Simulation summary

formula	space group	system	method	remark	calculated max. energy gap near EF [eV]	calculated ε(lowest unoccupied) − ε(highest occupied) [eV]	lab value
CdZnSSe	P4̄m2	point defect Te_S, 1 in 8	GW (G0W0@HSE06)	-	2.149	2.149	Cd0.5Zn0.5S0.5Se0.5 (wurtzite, P63mc): band gap 2.43 eV (film, 300 K, optical transmission)
Al₃PSb₂	P3m1	neutral point defect Vac_Al (site 3 of 6), 36-atom cell	TASK	doubtful: the moment doesn't fit the electron count, so bands are partly filled on this k-mesh	0.742	0.000	-